Relaxed structures from a DFT study of Ir on Sr's site in SrTiO3 (Pm-3m)

They can include metastable forms and reference structures, such as a clean host or a free molecule. Learned potentials proposed many of the starting structures, and made any amorphous part.

A periodic cell (IrO36Sr11Ti12, charge +1), relaxed in r2SCAN with forces of up to 0.24 eV/Å left:
60
Lattice="3.9067 7.8133 3.9067 3.9067 3.9067 -7.8133 -3.9067 7.8133 -3.9067" pbc="T T T"
O 0.019 9.685 -9.61
O 2.024 11.704 -9.631
Sr 0.019 11.686 -7.854
Ir 3.18 4.645 -7.822
O 2.082 9.634 -7.816
O 1.768 13.781 -7.849
O 3.924 5.743 -6.199
O 3.924 13.641 -6.05
O 0.031 9.75 -6.01
O 1.951 11.716 -5.988
Ti 1.966 9.784 -5.919
Ti 1.902 13.664 -5.877
Ti -1.915 9.748 -5.824
Ti 5.869 9.73 -5.796
O 3.931 9.82 -5.765
O 0.044 5.817 -5.711
Ti 1.901 5.912 -5.741
O 2.018 7.794 -5.718
O 0.009 13.668 -5.725
O 1.968 15.607 -5.72
O 5.988 11.713 -5.533
O 1.814 2.108 -3.902
O 2.134 5.688 -3.923
Sr -0.02 7.813 -3.896
Sr 3.908 7.838 -3.871
O 5.914 9.496 -3.899
O -1.658 9.706 -3.91
O 1.855 9.878 -3.908
Sr 0.014 11.72 -3.919
Sr 3.868 11.71 -3.903
O 2.099 13.548 -3.915
O 5.698 13.819 -3.914
Sr 3.878 15.641 -3.916
O 5.995 11.71 -2.282
O 0.026 5.854 -2.072
O 1.969 7.802 -2.104
O 3.935 9.795 -2.06
O 0.017 13.595 -2.096
O 2.037 15.608 -2.11
Ti -2.007 5.922 -2.026
Ti 5.874 9.732 -1.971
Ti -1.92 9.751 -2.001
Ti 1.966 9.777 -2.01
Ti 1.927 5.863 -1.891
Ti 1.893 13.703 -1.947
O 1.942 3.897 -1.823
O 0.026 9.772 -1.783
O 1.982 11.698 -1.825
O 0.023 1.831 -1.632
Sr 0.011 3.947 -0.019
O 1.858 6.034 0.026
Sr -0.032 7.794 -0.04
Sr 3.942 7.786 0.034
O 2.144 9.582 0.014
Sr -0.011 11.744 -0.043
Sr 3.881 11.744 0
O 1.88 13.745 -0.003
O 1.918 3.891 1.814
Ti 1.885 9.82 1.823
O 2.008 11.683 1.806

A periodic cell (IrO36Sr11Ti12, charge +3), relaxed in r2SCAN with forces of up to 0.31 eV/Å left:
60
Lattice="3.9067 7.8133 3.9067 3.9067 3.9067 -7.8133 -3.9067 7.8133 -3.9067" pbc="T T T"
Ti 1.867 9.828 -9.809
Ti 1.882 13.632 -9.776
O 1.856 11.727 -9.698
Sr 3.846 11.724 -7.864
Sr 3.871 7.772 -7.832
O 1.992 9.754 -7.791
Sr -0.006 11.699 -7.841
O 1.972 13.694 -7.792
Sr 3.872 15.683 -7.826
O 2.519 3.906 -6.304
O -1.635 7.821 -5.887
O 1.781 7.763 -5.893
O 3.918 9.556 -5.858
Ti 5.76 9.632 -5.938
Ti 1.912 9.786 -5.91
O 0.001 9.93 -5.896
O 2.11 11.721 -5.859
O -0.004 13.497 -5.905
Ti 1.868 13.647 -5.893
Ti 5.748 13.802 -5.945
O 1.77 15.682 -5.906
Ti 1.953 5.922 -5.836
O 3.955 6.136 -5.819
Ti -1.929 9.721 -5.76
O 5.649 11.717 -5.787
O 3.905 13.867 -5.837
O 3.942 17.341 -5.779
Ir 6.916 11.713 -4.314
O 1.966 5.684 -3.965
O 1.869 2.047 -3.905
O -1.844 5.818 -3.874
Sr 3.847 7.803 -3.872
O -1.817 9.804 -3.866
O 1.943 9.762 -3.915
O 5.914 9.918 -3.931
Sr 0.007 11.69 -3.943
Sr 3.755 11.737 -3.899
O 5.908 13.512 -3.93
O 1.838 13.711 -3.868
Sr 3.871 15.642 -3.903
Sr -0.027 7.829 -3.848
Ti 1.893 5.833 -1.958
O 2.123 7.795 -1.987
Ti 1.893 9.783 -1.992
O 3.954 10.033 -1.997
O 3.947 13.438 -1.991
O 1.722 3.848 -1.897
O -1.724 3.872 -1.909
O 0.044 6.006 -1.922
O 0.046 9.622 -1.884
Ti 5.809 9.713 -1.897
O -1.694 11.756 -1.918
O 1.726 11.773 -1.949
Ti 1.987 13.738 -1.911
O -0.038 14.218 -1.621
O 2.055 5.878 0.025
Sr 3.882 7.803 0.001
O 2.066 9.744 0.032
Sr 3.859 11.757 0.005
O 3.871 9.228 2.295

A periodic cell (IrO36Sr11Ti12, charge -1), relaxed in r2SCAN with forces of up to 0.42 eV/Å left:
60
Lattice="3.9067 7.8133 3.9067 3.9067 3.9067 -7.8133 -3.9067 7.8133 -3.9067" pbc="T T T"
Ti 1.893 9.796 -9.813
Ti 1.875 13.635 -9.804
O 2.025 11.72 -9.676
O 0.058 9.66 -9.646
O 2.196 5.992 -7.816
O 2.043 9.726 -7.8
Sr 0.015 11.7 -7.803
Sr 3.89 11.714 -7.807
O 2.057 13.704 -7.796
Ti 1.944 5.843 -5.876
O -1.857 7.807 -5.899
Ti 1.899 9.725 -5.902
O 0.022 9.759 -5.901
O 1.917 11.724 -5.902
Ti 1.916 13.689 -5.896
O 1.972 7.817 -5.831
Ti -2.018 9.728 -5.846
O 3.952 9.83 -5.774
O 3.965 13.623 -5.772
O 1.985 15.629 -5.849
O 2.175 3.904 -5.718
O 3.95 5.963 -5.694
O -1.845 5.838 -3.912
O 1.895 5.899 -3.903
Sr -0.051 7.816 -3.915
Sr 3.872 7.835 -3.906
O 6.075 9.693 -3.894
O -1.898 9.819 -3.905
O 1.902 9.75 -3.901
Sr -0.057 11.712 -3.926
Sr 3.433 11.723 -3.907
Ir 6.199 11.749 -3.868
O 1.912 13.686 -3.92
Sr 3.876 15.599 -3.913
O 1.966 17.546 -3.909
O 0.052 2.064 -2.066
O 2.027 3.919 -1.964
Ti 1.913 5.846 -1.988
O 3.921 5.9 -2.009
O 3.958 9.809 -1.999
O -1.933 11.733 -1.968
O 0.038 13.582 -2.028
O 3.967 13.611 -2.049
O 0.027 5.856 -1.925
O 1.995 7.821 -1.932
O 0.008 9.764 -1.95
Ti 1.882 9.753 -1.947
Ti 5.862 9.756 -1.927
O 1.954 11.708 -1.91
Ti 1.867 13.716 -1.925
Sr 0.027 3.919 -0.028
O 1.963 5.855 0.006
Sr 3.915 7.802 -0.002
O 1.952 9.749 0.002
Sr 0.01 11.722 -0.023
Sr 3.879 11.728 -0.028
Ti 1.948 5.829 1.935
O 2.169 7.816 1.895
Ti 1.963 9.795 1.938
O 1.988 11.713 1.902

A periodic cell (IrO36Sr11Ti12, atomic moments summing to 0.9 μB), relaxed in r2SCAN with forces of up to 0.47 eV/Å left:
60
Lattice="3.9067 7.8133 3.9067 3.9067 3.9067 -7.8133 -3.9067 7.8133 -3.9067" pbc="T T T"
Ti 1.886 9.816 -9.833
Ti 1.873 13.616 -9.807
O 2.016 11.721 -9.67
O 0.056 9.681 -9.644
O 2.207 6.031 -7.824
O 2.036 9.709 -7.798
O -1.929 9.758 -7.809
Sr -0.004 11.693 -7.805
Sr 3.881 11.712 -7.826
O 2.043 13.712 -7.79
Ti 1.952 5.889 -5.88
O -1.878 7.807 -5.913
Ti 1.899 9.731 -5.916
O 0.021 9.754 -5.888
O 1.917 11.721 -5.906
Ti 1.907 13.653 -5.899
O 2.119 3.901 -5.763
O 1.981 7.825 -5.798
Ti -2.029 9.725 -5.837
O 3.955 9.839 -5.764
O 3.973 13.612 -5.772
O 1.992 15.618 -5.832
O 3.944 5.938 -5.698
O -1.849 5.855 -3.916
O 1.902 5.869 -3.903
Sr -0.056 7.816 -3.928
Sr 3.872 7.82 -3.9
O 6.084 9.72 -3.881
O -1.911 9.807 -3.895
O 1.905 9.774 -3.899
Sr -0.042 11.702 -3.94
Sr 3.477 11.714 -3.915
O 1.924 13.669 -3.916
Sr 3.882 15.596 -3.91
Ir 6.359 11.778 -3.824
O 0.047 2.065 -2.076
O 3.986 13.621 -2.064
Ti 1.906 5.848 -2.009
O 3.92 5.901 -1.986
O 1.98 7.821 -1.966
Ti 1.884 9.749 -1.983
O 3.97 9.793 -2.001
O 0.033 13.572 -2.036
O 2.025 3.926 -1.926
O 0.022 5.852 -1.925
Ti 5.858 9.684 -1.899
O 0.007 9.779 -1.945
O 1.98 11.703 -1.886
Ti 1.862 13.71 -1.939
Sr 0.029 3.926 -0.054
O 1.95 5.918 0.028
Sr 3.889 7.792 0.008
O 1.951 9.689 0.006
Sr -0.004 11.731 -0.04
Sr 3.891 11.735 -0.049
Ti 1.934 5.778 1.908
Ti 1.951 9.858 1.886
O 1.97 11.723 1.868
O 1.95 3.918 1.951
O 2.15 7.821 2.038

A periodic cell (IrO36Sr11Ti12, charge +5), relaxed in r2SCAN with forces of up to 0.15 eV/Å left:
60
Lattice="3.9067 7.8133 3.9067 3.9067 3.9067 -7.8133 -3.9067 7.8133 -3.9067" pbc="T T T"
O 1.566 11.671 -9.849
O 1.871 7.843 -9.671
Ti 2.071 13.751 -9.599
O 2.447 5.638 -7.762
O -1.682 9.821 -7.849
O 1.708 9.818 -7.827
O 2.152 13.643 -7.777
O 3.899 18.601 -7.807
Sr -0.004 7.777 -7.732
Sr 3.97 11.707 -7.717
Sr 0.022 11.772 -7.638
Ir 3.913 4.522 -7.09
O 3.881 9.715 -5.964
O 2.342 3.858 -5.94
O 1.909 7.752 -5.904
Ti -1.962 9.768 -5.94
O 0.045 13.72 -5.927
Ti 1.937 9.793 -5.826
Ti 5.844 9.818 -5.804
O 1.977 11.713 -5.814
O 2.178 15.7 -5.842
Ti 1.819 5.918 -5.702
O 3.911 5.857 -5.661
Ti 2.073 13.659 -5.739
O -0.037 9.768 -5.609
O 3.974 13.631 -5.605
Sr -0.038 3.911 -3.867
O -1.837 5.765 -3.865
O 1.813 5.806 -3.87
Sr -0.063 7.816 -3.895
Sr 3.878 7.813 -3.874
O -2.431 9.52 -3.866
O 2.098 9.705 -3.887
O 5.704 9.688 -3.878
Sr 3.899 11.684 -3.9
Sr 0.04 11.757 -3.893
O 1.876 13.671 -3.889
O -0.038 9.644 -2.132
O 3.934 13.519 -2.07
Ti 1.91 9.77 -1.979
O -1.95 11.652 -1.984
O 1.917 11.659 -1.964
O -0.012 13.573 -1.958
O 2.031 15.585 -2.008
O 1.941 3.874 -1.858
Ti -1.782 5.81 -1.878
Ti 2.072 5.891 -1.85
O 1.999 7.804 -1.912
Ti 5.706 9.711 -1.922
Ti 1.888 13.709 -1.893
O -0.023 5.952 -1.789
O 3.936 9.796 -1.755
Sr 0.054 3.951 0.04
O 2.028 5.835 0.023
O 1.766 9.792 0.019
Sr 0.05 11.742 -0.006
Sr 3.902 7.746 0.079
O 3.913 9.79 1.659
O 1.914 7.786 1.901
Ti 2.023 9.718 1.871

A periodic cell (IrO36Sr11Ti12, charge +5, atomic moments summing to 1.8 μB), relaxed in r2SCAN with forces of up to 0.93 eV/Å left:
60
Lattice="3.9067 7.8133 3.9067 3.9067 3.9067 -7.8133 -3.9067 7.8133 -3.9067" pbc="T T T"
O 1.517 11.646 -9.833
O 1.868 7.837 -9.677
Ti 2.065 13.777 -9.575
O -1.688 9.813 -7.853
O 2.496 5.643 -7.784
O 1.699 9.814 -7.834
O 2.17 13.653 -7.773
O 3.908 18.565 -7.808
Sr -0.002 7.783 -7.742
Sr 3.959 11.707 -7.717
Sr 0.019 11.763 -7.622
Ir 3.917 4.531 -7.097
O 3.874 9.714 -5.995
Ti -1.962 9.768 -5.953
O 2.394 3.835 -5.934
O -1.846 7.768 -5.912
O 1.899 7.757 -5.897
O 5.805 11.695 -5.91
Ti 1.933 9.802 -5.838
Ti 5.825 9.828 -5.775
O 1.979 11.718 -5.82
O 2.179 15.697 -5.845
Ti 1.831 5.932 -5.687
Ti 2.064 13.673 -5.728
O 3.919 5.869 -5.636
O -0.035 9.782 -5.616
O 3.971 13.634 -5.593
Sr -0.017 3.898 -3.871
O -1.731 5.746 -3.88
O 1.795 5.803 -3.872
Sr -0.044 7.817 -3.905
Sr 3.856 7.812 -3.866
O -2.465 9.528 -3.889
O 2.097 9.707 -3.893
O 5.612 9.667 -3.883
Sr 3.869 11.677 -3.911
Sr 0.041 11.757 -3.885
O 1.859 13.671 -3.887
O -0.051 9.624 -2.151
O 3.963 13.495 -2.119
O 3.949 5.903 -2.031
Ti 1.905 9.772 -1.98
O -1.926 11.666 -1.982
O 1.891 11.655 -1.968
O 1.938 3.874 -1.859
Ti -1.777 5.803 -1.896
O 1.998 7.801 -1.917
Ti 5.7 9.707 -1.945
O -0.005 13.609 -1.908
Ti 1.914 13.713 -1.868
Ti 2.066 5.895 -1.833
O -0.021 5.954 -1.753
O 3.93 9.8 -1.742
Sr 0.059 3.965 0.038
O 2.061 5.836 0.031
O 1.747 9.785 0.015
Sr 0.054 11.764 0.006
Sr 3.908 7.747 0.087
O 3.909 9.785 1.65
Ti 2.01 9.722 1.862

A periodic cell (IrO36Sr11Ti12, charge +4, atomic moments summing to 0.9 μB), relaxed in r2SCAN with forces of up to 0.11 eV/Å left:
60
Lattice="3.9067 7.8133 3.9067 3.9067 3.9067 -7.8133 -3.9067 7.8133 -3.9067" pbc="T T T"
O 1.62 11.668 -9.835
O 1.857 7.843 -9.683
Ti 2.064 13.753 -9.615
O 2.438 5.671 -7.768
O -1.693 9.803 -7.848
O 1.684 9.807 -7.838
O 2.169 13.658 -7.785
Sr -0.008 7.784 -7.738
Sr 3.97 11.717 -7.717
Sr 0.015 11.764 -7.656
O 3.898 18.525 -7.676
Ir 3.909 4.527 -7.08
O 3.87 9.726 -6.016
O 2.284 3.85 -5.931
O 1.904 7.763 -5.897
Ti -1.964 9.763 -5.918
O 2.202 15.704 -5.853
Ti 1.942 9.797 -5.842
Ti 5.85 9.814 -5.776
O 1.972 11.72 -5.826
Ti 1.82 5.918 -5.72
Ti 2.067 13.674 -5.744
O 3.912 5.858 -5.638
O -0.039 9.777 -5.61
O 3.973 13.622 -5.605
Sr -0.005 3.897 -3.873
O -1.718 5.734 -3.885
O 1.788 5.814 -3.877
Sr -0.056 7.825 -3.895
Sr 3.856 7.801 -3.883
O -2.417 9.547 -3.872
O 2.111 9.711 -3.896
O 5.584 9.654 -3.896
Sr 3.893 11.692 -3.904
Sr 0.045 11.764 -3.887
O 1.855 13.682 -3.9
O -0.031 9.663 -2.144
O 3.939 13.534 -2.117
O 3.953 5.912 -2.047
Ti 1.911 9.775 -1.973
O -1.951 11.659 -1.995
O 1.93 11.655 -1.979
O 2.032 15.581 -2
O 1.941 3.879 -1.868
Ti -1.772 5.824 -1.9
O 1.99 7.803 -1.924
Ti 5.696 9.722 -1.942
O -0.007 13.556 -1.915
Ti 1.894 13.71 -1.864
Ti 2.07 5.893 -1.849
O -0.015 5.943 -1.744
O 3.927 9.775 -1.729
Sr 0.054 3.944 0.039
O 2.064 5.841 0.018
O 1.761 9.785 0.018
Sr 0.056 11.743 0
Sr 3.904 7.748 0.094
O 3.91 9.791 1.659
O 1.918 7.782 1.908
Ti 2.022 9.723 1.894

A periodic cell (IrO36Sr11Ti12, charge +4, atomic moments summing to 0.9 μB), relaxed in r2SCAN with forces of up to 0.16 eV/Å left:
60
Lattice="3.9067 7.8133 3.9067 3.9067 3.9067 -7.8133 -3.9067 7.8133 -3.9067" pbc="T T T"
Ti 1.982 9.795 -9.661
O 1.96 11.731 -9.515
O 1.933 9.574 -7.876
Ir 3.427 18.659 -7.851
O 1.909 6.16 -7.836
Sr 0.001 7.807 -7.809
Sr 0.001 11.724 -7.835
O 1.948 13.832 -7.809
O 1.933 11.705 -6.05
O 3.887 17.536 -6.138
Ti 1.958 13.605 -5.962
Ti 2.023 5.941 -5.95
O 3.922 5.967 -5.856
O 0.019 9.782 -5.878
O 3.922 9.848 -5.878
Ti -2.011 9.675 -5.827
Ti 1.892 9.786 -5.792
O 3.93 13.563 -5.845
O 1.959 7.822 -5.711
O 1.949 15.601 -5.656
O 6.204 11.653 -5.346
O 2.036 2.179 -3.957
O 1.994 5.64 -3.988
Sr -0.038 11.644 -3.969
Sr 0.026 3.872 -3.896
O -2.589 6.902 -3.934
Sr 0.027 7.839 -3.936
Sr 3.878 7.775 -3.922
O 5.861 9.579 -3.926
O -1.888 9.664 -3.933
O 1.963 9.952 -3.906
Sr 3.919 11.701 -3.933
O 1.882 13.436 -3.881
O 6.218 11.655 -2.508
O -0.09 5.89 -2.174
O 1.971 7.831 -2.154
O 2.013 15.636 -2.248
Ti 1.997 5.798 -2.076
Ti 1.998 13.622 -2.103
O 0.021 2.031 -2.037
O 3.899 5.854 -1.979
Ti -2.013 9.68 -2.041
O 0.005 9.763 -1.957
O 3.937 9.856 -1.952
Ti 1.899 9.717 -1.924
O 3.898 13.61 -1.9
O 1.933 3.948 -1.82
Ti 5.767 9.631 -1.825
O -0.032 13.67 -1.767
O 1.931 11.775 -1.652
Sr 0.016 3.844 -0.064
O 1.931 6.063 -0.027
Sr -0.022 7.819 -0.045
Sr 3.867 7.761 0.025
O 1.944 9.5 0.037
Sr -0.04 11.566 -0.048
O 1.918 11.744 1.679
O 1.951 3.909 1.758
Ti 1.845 5.729 1.772
Ti 1.979 9.861 1.959

A periodic cell (IrO36Sr11Ti12, charge +2, atomic moments summing to 0.9 μB), relaxed in r2SCAN with forces of up to 0.19 eV/Å left:
60
Lattice="3.9067 7.8133 3.9067 3.9067 3.9067 -7.8133 -3.9067 7.8133 -3.9067" pbc="T T T"
Ti 2.041 13.781 -9.655
O 1.99 7.794 -9.645
O -0.045 9.691 -9.642
O 2.025 9.966 -7.886
Sr -0.018 11.735 -7.899
O 1.75 13.499 -7.875
Sr 3.893 7.913 -7.811
Sr 3.921 11.714 -7.796
Sr 3.894 15.656 -7.776
O 3.869 5.724 -6.297
O 1.976 7.805 -6.021
O -0.043 9.73 -6.034
Ti -1.88 9.857 -6.022
O 3.863 13.684 -6.045
O 1.901 15.603 -6.034
Ti 1.875 5.873 -5.91
Ti 1.992 9.811 -5.854
O 5.782 7.798 -5.752
O 3.877 9.783 -5.814
Ti 5.778 13.643 -5.806
Ti 1.918 13.724 -5.803
O 1.856 3.885 -5.721
O -0.056 5.926 -5.742
O 1.915 11.727 -5.746
O -2.125 7.816 -5.479
O 2.107 5.975 -3.981
Sr 0.072 7.815 -3.917
Sr 3.88 7.871 -3.897
Ir -3.199 8.551 -3.923
O 1.821 9.668 -3.94
O -1.818 9.911 -3.932
O 5.898 9.858 -3.937
Sr 3.874 11.701 -3.91
Sr 0.039 11.759 -3.926
O 5.527 13.591 -3.934
O 2.02 13.853 -3.9
Sr 3.92 15.626 -3.942
O -2.113 7.808 -2.389
O 1.884 3.893 -2.137
O -0.031 5.92 -2.096
O 3.876 9.751 -2.088
Ti 5.901 9.831 -2.053
O 1.937 11.712 -2.115
O -0.039 13.594 -2.099
Ti -1.966 5.809 -1.979
Ti 1.953 5.906 -1.962
O 3.872 5.844 -1.865
O 1.932 7.82 -1.881
Ti 2.018 9.778 -1.919
Ti 1.904 13.625 -1.881
O -0.029 9.754 -1.808
O -0.031 1.835 -1.549
O 1.85 5.751 -0.043
Sr 3.865 7.789 0.003
O 5.661 9.576 0.009
O 2.117 9.875 0.011
Sr 3.886 11.756 -0.034
O 1.861 13.39 -0.019
O 1.889 7.81 1.779
Ti 1.995 5.935 1.965

A periodic cell (IrO36Sr11Ti12, charge +2, atomic moments summing to 2.7 μB), relaxed in r2SCAN:
60
Lattice="3.9067 7.8133 3.9067 3.9067 3.9067 -7.8133 -3.9067 7.8133 -3.9067" pbc="T T T"
O 2.035 7.785 -9.623
O 2.035 9.982 -7.904
Sr -0.021 11.744 -7.908
O 1.748 13.501 -7.906
Sr 3.92 7.91 -7.794
Sr 3.912 11.718 -7.804
Sr 3.873 15.663 -7.788
O 3.855 5.731 -6.289
O -0.016 9.745 -6.071
O 3.869 13.71 -6.064
O 1.971 7.809 -6.028
Ti -1.833 9.867 -5.972
O 1.888 15.598 -6.027
Ti 1.881 5.872 -5.905
Ti 2.007 9.811 -5.861
O 3.885 9.776 -5.826
O 1.941 11.732 -5.768
Ti 5.733 13.632 -5.801
Ti 1.897 13.718 -5.824
O 1.856 3.881 -5.715
O -0.061 5.921 -5.74
O 5.778 7.818 -5.727
O 3.863 17.474 -5.729
O -2.109 7.805 -5.49
O 2.098 5.981 -3.983
Sr 0.079 7.838 -3.925
Sr 3.874 7.874 -3.887
Ir -3.254 8.494 -3.926
O 1.832 9.677 -3.95
O 5.875 9.847 -3.927
O -1.695 10.02 -3.932
Sr 3.863 11.688 -3.893
Sr 0.066 11.782 -3.928
O 5.499 13.588 -3.934
O 2.017 13.831 -3.913
Sr 3.896 15.618 -3.93
O -2.186 7.804 -2.478
O 1.845 3.897 -2.143
O -0.04 5.955 -2.105
O 3.874 9.752 -2.072
O 1.929 11.704 -2.11
O -0.041 13.6 -2.095
Ti -1.962 5.762 -1.979
Ti 1.943 5.907 -1.958
Ti 5.898 9.826 -2.033
O 3.869 5.829 -1.883
O 1.942 7.82 -1.887
Ti 2.013 9.78 -1.906
Ti -1.871 9.914 -1.891
Ti 1.91 13.627 -1.874
O -0.031 9.73 -1.79
O -0.023 1.766 -1.462
O 1.854 5.76 -0.046
Sr 3.877 7.791 0.005
O 5.659 9.58 0.038
O 2.133 9.872 0.024
Sr 3.897 11.749 -0.039
O 1.861 13.36 -0.018
O 1.874 7.816 1.78
Ti 2 5.947 1.981

A periodic cell (IrO36Sr11Ti12, atomic moments summing to 0.9 μB), relaxed in r2SCAN with forces of up to 0.12 eV/Å left:
60
Lattice="3.9067 7.8133 3.9067 3.9067 3.9067 -7.8133 -3.9067 7.8133 -3.9067" pbc="T T T"
Ir 0.729 11.695 -10.987
O -0.024 10.06 -9.89
O 1.86 5.994 -7.846
O 1.882 9.572 -7.829
Sr 0 11.694 -7.764
O 1.89 13.83 -7.829
Sr 3.995 11.691 -7.714
O 3.879 5.509 -5.977
O 5.682 7.746 -6.029
O 1.846 11.691 -6.004
O 5.693 15.646 -6.024
Ti 1.923 5.793 -5.872
Ti -1.968 9.669 -5.893
O 3.879 9.834 -5.903
O 3.882 13.555 -5.902
Ti 1.991 13.678 -5.851
O -0.03 6.001 -5.814
O 2.116 7.75 -5.751
O -0.013 9.611 -5.81
Ti 1.979 9.735 -5.834
O 2.105 15.64 -5.744
O 2.004 2.088 -3.94
O 2.003 5.718 -3.922
O -2.08 6.155 -3.936
Sr 0.042 7.783 -3.903
Sr 3.878 7.803 -3.869
O -2.077 9.422 -3.933
O 5.769 9.576 -3.941
O 1.976 9.858 -3.911
Sr 0.041 11.709 -3.942
Sr 3.904 11.699 -3.941
O 1.969 13.505 -3.931
Sr 3.899 15.589 -3.888
O 1.87 15.607 -2.273
O -0.029 2.093 -2.054
O 1.796 7.795 -2.052
O -0.007 5.637 -2.028
Ti 5.839 9.802 -1.98
O -0.009 9.959 -2.021
O 5.542 11.698 -2.033
O -0.036 13.476 -2.046
Ti 1.93 13.681 -1.973
Ti -1.888 5.806 -1.892
Ti 1.975 5.804 -1.926
O 3.904 5.959 -1.937
O 3.884 9.593 -1.933
Ti 1.957 9.744 -1.915
Ti -1.893 9.779 -1.898
O 2.081 3.848 -1.806
O 2.085 11.745 -1.807
O -1.582 7.794 -1.651
Sr 0.007 3.824 0.004
O 1.911 5.926 -0.029
Sr 3.872 7.783 -0.005
O 1.907 9.659 -0.025
Sr 3.927 11.677 -0.012
Sr 0.006 11.755 0.003
Ti 1.993 5.861 1.992
O 1.986 7.788 1.977
Ti 2 9.713 2.001

A periodic cell (IrO36Sr11Ti12, atomic moments summing to 0.9 μB), relaxed in r2SCAN with forces of up to 0.13 eV/Å left:
60
Lattice="3.9067 7.8133 3.9067 3.9067 3.9067 -7.8133 -3.9067 7.8133 -3.9067" pbc="T T T"
O 1.964 7.793 -9.636
O -0.052 9.684 -9.628
O 2.047 9.958 -7.887
Sr -0.016 11.733 -7.902
O 1.757 13.523 -7.883
Sr 3.904 7.876 -7.811
Sr 3.91 11.721 -7.804
Sr 3.877 15.644 -7.793
O 3.852 5.739 -6.214
O -0.022 9.722 -6.084
O 3.858 13.684 -6.054
O 1.966 7.813 -6.033
O 1.901 15.606 -6.019
Ti 1.908 5.851 -5.904
Ti -1.896 9.837 -5.919
Ti 1.969 9.783 -5.869
Ti 1.937 13.71 -5.858
O 3.869 9.779 -5.808
Ti 5.891 9.824 -5.823
O 1.918 11.725 -5.768
Ti 5.826 13.644 -5.793
O 1.829 3.885 -5.708
O -0.056 5.919 -5.735
O 5.751 7.803 -5.729
O -2.093 7.804 -5.572
O 2.098 5.998 -3.981
Sr 0.035 7.825 -3.913
Sr 3.884 7.859 -3.894
Ir -3.192 8.559 -3.932
O 1.807 9.662 -3.945
O 5.86 9.83 -3.919
O -1.614 10.091 -3.941
Sr 3.874 11.695 -3.907
Sr 0.09 11.81 -3.931
O 5.512 13.599 -3.93
O 2.022 13.828 -3.912
Sr 3.899 15.617 -3.936
O -2.087 7.795 -2.307
O 1.882 3.91 -2.174
O -0.029 5.9 -2.104
O 3.865 9.736 -2.079
O 1.945 11.703 -2.114
O -0.046 13.581 -2.091
Ti -1.981 5.839 -1.988
Ti 1.948 5.886 -1.956
Ti 5.885 9.815 -2.004
O 3.869 5.854 -1.876
O 1.919 7.815 -1.875
Ti -1.907 9.843 -1.947
Ti 1.984 9.777 -1.917
Ti 1.912 13.663 -1.878
O -0.025 9.747 -1.77
O -0.041 1.865 -1.655
O 1.842 5.738 -0.041
Sr 3.883 7.805 0.03
O 5.671 9.594 0.014
O 2.109 9.873 0.011
Sr 3.881 11.739 -0.019
O 1.87 13.371 -0.018
O 1.863 7.8 1.778

A periodic cell (IrO36Sr11Ti12, charge +1), relaxed in r2SCAN with forces of up to 0.18 eV/Å left:
60
Lattice="3.9067 7.8133 3.9067 3.9067 3.9067 -7.8133 -3.9067 7.8133 -3.9067" pbc="T T T"
Ti 1.885 9.824 -9.812
O 1.892 11.723 -9.819
Ti 1.901 13.623 -9.795
O 2.116 7.798 -9.593
O 2.121 15.642 -9.59
Sr 3.845 11.725 -7.856
Sr 3.893 7.753 -7.811
O 1.99 9.879 -7.791
Sr 0.005 11.716 -7.803
O 1.986 13.565 -7.791
Sr 3.888 15.688 -7.813
O 1.838 7.78 -6.02
O 5.689 11.718 -6.025
O 1.84 15.666 -6.02
Ti 5.791 9.638 -5.913
Ti 1.924 9.742 -5.907
O 0.01 9.906 -5.879
O -0.006 13.56 -5.878
Ti 1.903 13.675 -5.887
Ti 5.784 13.801 -5.923
Ti 1.967 5.81 -5.838
O 3.931 6.023 -5.777
O -1.681 7.817 -5.772
O 3.925 9.599 -5.808
Ti -1.947 9.72 -5.822
O 2.091 11.724 -5.751
O 3.924 13.835 -5.803
O 3.928 17.43 -5.769
O 2.031 3.911 -5.577
Ir 7.064 11.718 -4.643
Sr 0.028 11.698 -3.955
O 1.923 6 -3.887
Sr -0.011 7.81 -3.879
Sr 3.841 7.79 -3.863
O 1.926 9.65 -3.904
O -1.88 9.929 -3.874
O 5.977 10.095 -3.896
Sr 3.844 11.72 -3.895
O 5.978 13.347 -3.897
O 1.897 13.798 -3.893
Sr 3.854 15.646 -3.889
O 1.894 17.438 -3.878
O 1.785 3.871 -2.061
O 1.788 11.76 -2.059
Ti 1.888 5.84 -1.963
Ti 1.906 9.772 -1.988
O 3.913 9.891 -2
O 3.927 13.534 -2.001
O 0.014 5.971 -1.903
O 0.017 9.662 -1.91
Ti 5.844 9.807 -1.911
Ti 1.976 13.719 -1.943
O 2.053 7.816 -1.803
O 0.002 14.001 -1.823
O 1.997 5.691 0.029
Sr 3.905 7.814 -0.046
O 2.002 9.93 0.026
Sr 3.909 11.742 -0.035
O 2.032 13.523 0.031
O 3.906 9.442 2.086
